DFT results

When zincblende Ge₀.₅Si₀.₅ (F4̄3m, #216) (face: (1 1 0)) is calculated with a search for surface states (r2SCAN), the calculated total in-gap energy width of surface states is 0.78 eV. We ran HSE06 on Cd₂ZnO₃ (Imm2, #44) and found that its total magnetic moment per atom is 0.0 μB per atom. When theta-TaN (P6̄m2, #187) is calculated with r²SCAN, the E_surf for the lowest-energy termination of the most easily formed face is 3.10 J/m^2 and the electron work function for the energetically most favorable surface orientation and termination is 3.82 eV. When GaSBr₇ (Pc, #7) is calculated with HSE06, the calculated VBM–CBM gap is 3.1 eV. We ran HSE06 on ordered inverse spinel Mg₂TiO₄ and found that its ΔHf is -3.0 eV per atom. Experiment gives Mg2TiO4 (Fd-3m) a formation enthalpy of -3.2046 eV/atom (298 K). We ran r2SCAN+rVV10 on the ordered Hg₀.₇₅Zn₀.₂₅Se(001) surface (I4̄2m, #121) and found that its VBM depth below vacuum is 5.5 eV. We ran r2SCAN+rVV10 on Y₂BiO₂ (I4/mmm, #139) and found that its ΔHf is -3.0 eV per atom. We ran r²SCAN on Mg4Al3Cr4AsS16 (P2/m) and found that its average volume per atom is 19 Å³/atom. When KZn₄P₃ (R3̄m, #166) is calculated with HSE06, the calculated VBM–CBM gap is 1.2 eV. We ran r²SCAN on Sr₈O₇(O₂) (Immm, #71) (non-spin-polarized) and found that its ΔHf is -2.8 eV per atom. We ran r²SCAN on BaNdCuTe₃ (Cmcm, #63) and found that its average volume per atom is 33 Å³/atom. We ran r²SCAN on Li₄C₃ (C2/m, #12) and found that its G is 43 GPa and its Young's modulus E is 104 GPa. We ran HSE06 on HgTeSe₂ (P2₁/c, #14) and found that its calculated VBM–CBM gap is 1.3 eV. When B2 TiBe is calculated with r²SCAN, the theoretical density is 3.76 g/cm^3, the energy of cohesion is 4.40 eV per atom and the density of states at the Fermi energy is 0.239 per eV per atom. We ran LDA on Pb₂O₃ (P2₁/c, #14) (compare: mixture) and found that its DFT-LDA atomic volume is 14.89 Å³/atom and its formation energy in the local density approximation is -1.207 eV per atom. When it is measured, the volume is 15.28 Å³/atom (diffraction) and the formation enthalpy is -491.7 kJ/mol (298 K). When ordered Ga₀.₂₅Al₀.₇₅N (Pm, #6) is calculated with r²SCAN, the Wulff shape flatness is 1.03 and the fraction of the Wulff shape covered by the predominant {hkl} family is 24 %. We ran r²SCAN on PrPt₃B (P4mm, #99) and found that its K0 is 183 GPa. We ran r²SCAN on the Oᵢ defect in Ta₂Nb₃C₄ (C2/m, #12) and found that its O–host binding energy for a single guest atom is 3.07 eV, its volume occupied by a single inserted O atom is 3.3 Å3 and its change in total magnetization of the cell upon insertion of one O atom is 0.00 Bohr magnetons. We ran r²SCAN on the PtZnGe(111) surface (F4̄3m, #216) and found that its adsorption energy of intact O₂ (r²SCAN) is -0.71 eV. When Mg₄Cd₈Zn₄Te₁₅S (P1, #1) is calculated with HSEsol, the average volume per atom is 31 Å³/atom. We ran r²SCAN on Sr3Sc4O9 (R3) and found that its ΔHf is -3.5 eV per atom. We ran HSE06 on ordered Mg₀.₅Hg₀.₅Se (I4̄2d, #122) and found that its calculated direct band gap is 1.64 eV, its calculated Eg^SOC is 1.53 eV, its theoretical density is 5.71 g/cm^3 and its ΔE vs. competing phases is 11 meV per atom. We ran r2SCAN+rVV10 on the Pb₃FeSn₁₂Te₁₆(011̄2) surface (R3m, #160) and found that its surface energy σ is 0.4 J/m^2. When SrCd₂Cl₆ (P3̄1m, #162) is calculated with G0W0 with the Bethe-Salpeter equation (from r2SCAN), the lowest G₀W₀-BSE excitation energy at Q = 0 is 5.96 eV and the calculated exciton binding energy Eb accounted for in the optical band gap is 0.84 eV.